[BLYP] Hf2InC MAX phase (space group P63/mmc): formation energy = -0.63 eV/atom
[B3LYP] CdCl2-type NiCl₂ (space group R3̄m, #166) (remark: it relaxed far from the starting structure; of the electrons alone, at long wavelengths): refractive index = 1.62, birefringence = 0.375
[r2SCAN, corrected for spin-orbit coupling] antifluorite Mg₂Pb: computed band gap = 0.00 eV
[r2SCANh] fluorite CdF₂ (space group Fm3̄m, #225): electronic permittivity = 2.54; vs experimental value: electronic permittivity = 2.4 (fluorite)
[SCAN] monoclinic GaTe (space group C2/m, #12): lattice constant a = 18.039 Å, lattice constant b = 4.089 Å, lattice constant c = 10.708 Å, cell angle β = 106.56 degrees; vs experimental value: a = 17.404, b = 4.077, c = 10.456 Å (on the paper's own axes)
[GGA-PBEsol] CdGeP₂ chalcopyrite: volume = 22.1 Å³/atom; vs experimental value: volume = 22.15 Å³/atom (diffraction)
[HSE06] zero-dimensional perovskite Cs₄PbBr₆ (space group R3̄c, #167): formation energy = -1.72 eV/atom
[r2SCAN+rVV10] CaZn₂N₂ (space group P3̄m1, #164): lattice constant a = 3.430 Å, lattice constant c = 5.954 Å; vs experimental value: a = 3.464, c = 6.01 Å (powder X-ray diffraction)
[BLYP] K₂EuGeSe₅ (space group P2₁/c, #14) (remark: it relaxed far from the starting structure): formation energy = -1.06 eV/atom
[BLYP] hardystonite (Ca₂ZnSi₂O₇) (remark: of the electrons alone, at long wavelengths): refractive index = 1.72, birefringence = 0.00966; vs experimental value: refractive index = 1.669 (at 589 nm, in the basal plane)
[HSE06] Li2In2SiSe6 (space group Cc): lattice constant a = 12.766 Å, lattice constant b = 7.483 Å, cell angle β = 109.66 degrees; vs experimental value: a = 12.621, b = 7.379, c = 12.58 Å (single crystal, 296 K, single-crystal diffraction, on the paper's own axes)
[revPBE] SrCrO₄ (space group P2₁/c, #14): lattice constant a = 6.914 Å, lattice constant b = 7.595 Å, lattice constant c = 8.820 Å, cell angle β = 125.81 degrees; vs experimental value: a = 7.065, b = 7.376, c = 6.741 Å (monazite-type, P21/n setting, powder XRD, on the paper's own axes)
[PET-OMATPES (a learned potential that was trained on r2SCAN), at its own relaxed structure and not DFT's] o-Ni₄B₃: volume = 8.2 Å³/atom; vs experimental value: volume = 8.36 Å³/atom (diffraction)
[HSE06] SrHfO₃ (space group Pnma, #62): volume = 13.6 Å³/atom
[AFQMC, under hydrostatic pressure] cubic spinel ZnGa₂O₄, structure from r2SCAN relaxation (remark: in a supercell of 14 atoms, carried to the infinite crystal by the RPA): bulk modulus = 181 GPa; vs experimental value: bulk modulus = 233 GPa (spinel)
[r2SCAN0] Eu₃In₂P₄ (space group Pnnm, #58): formation energy = -1.07 eV/atom
[revPBE+D3] C15 Laves phase TaV₂: net magnetic moment = 0.00 μB/atom
[r²SCAN] SmTe (space group Fm-3m) (remark: for a trivalent lanthanide): isotropic Poisson's ratio = 0.332, elastic constant C12 = 14.7 GPa, elastic constant C13 = 14.7 GPa
[HSE06] X2 phase Y₂SiO₅ (remark: of the electrons alone, at long wavelengths): refractive index = 1.77, birefringence = 0.0216; vs experimental value: refractive index = 1.8 (monoclinic C, single crystal)
[B3LYP] scheelite-type BaWO₄: computed band gap = 6.64 eV
[GGA-PBEsol] B2 RuAl: lattice constant a = 2.976 Å; vs experimental value: a = 2.992 Å (quoted from Fleischer et al.)
[BEEF-vdW] galena (PbS): isotropic shear modulus = 29.2 GPa, isotropic Young's modulus = 73.3 GPa, isotropic Poisson's ratio = 0.257, elastic constant C11 = 118 GPa, elastic constant C12 = 16.4 GPa, elastic constant C13 = 16.4 GPa; vs experimental value: shear modulus = 32.6 GPa (galena, isotropic mean value for mineral), Young's modulus = 68.95 GPa (polycrystal, resonant ultrasound spectroscopy), Poisson's ratio = 0.276 (isotropic average of measured elastic constants), C11 = 124 GPa, C12 = 29.8 GPa (galena, single crystal, 298 K)
[revPBE] ZrO₂ (space group P4₂/nmc, #137): lattice constant a = 3.638 Å, lattice constant c = 5.346 Å; vs experimental value: a = 5.11 Å (tetragonal, face-centred fluorite-type cell)
[r2SCAN+rVV10] beta-NaFeO2-type ZnGeN₂: volume = 11.3 Å³/atom; vs experimental value: volume = 11.40 Å³/atom (diffraction)
[revTPSS] Ba₂SmInTe₅ (space group Cmc2₁, #36): volume = 36.6 Å³/atom; vs experimental value: volume = 35.76 Å³/atom (153 K, diffraction)
[HSE06] BiSeI (space group Pnma, #62), r2SCAN+rVV10 optimized structure (remark: it relaxed far from the starting structure): computed least direct gap = 2.20 eV; vs experimental value: BiSeI (Pnma): smallest direct gap = 1.39 eV (film, room-temperature photoluminescence peak)
[SCAN] Cs₂AgBiCl₆ double perovskite (space group Fm3̄m, #225): bulk modulus = 30 GPa
[B3LYP] sellaite (MgF₂): computed least direct gap = 9.56 eV; vs experimental value: band gap = 12.2 eV
[rVV10] BaCuSeF (space group P4/nmm): computed band gap = 1.26 eV; vs experimental value: band gap = 3.0 eV (P4/nmm, 298 K, bulk, undoped)
[GGA-PBEsol] ilmenite FeTiO3 (space group R-3): spin moment of Fe = 3.33 μB; vs experimental value: ordered moment = 4 μB (for Fe, approximate, neutron diffraction)
[r2SCAN+rVV10] wittichenite BiCu₃S₃ (remark: the highest polar mode's): TO phonon at Γ = 355 cm⁻¹
[r2SCANh] BaLa₂ZnO₅ (space group I4/mcm, #140): lattice constant a = 6.895 Å, lattice constant c = 11.568 Å; vs experimental value: a = 6.91, c = 11.598 Å (tetragonal, x-ray powder Rietveld refinement)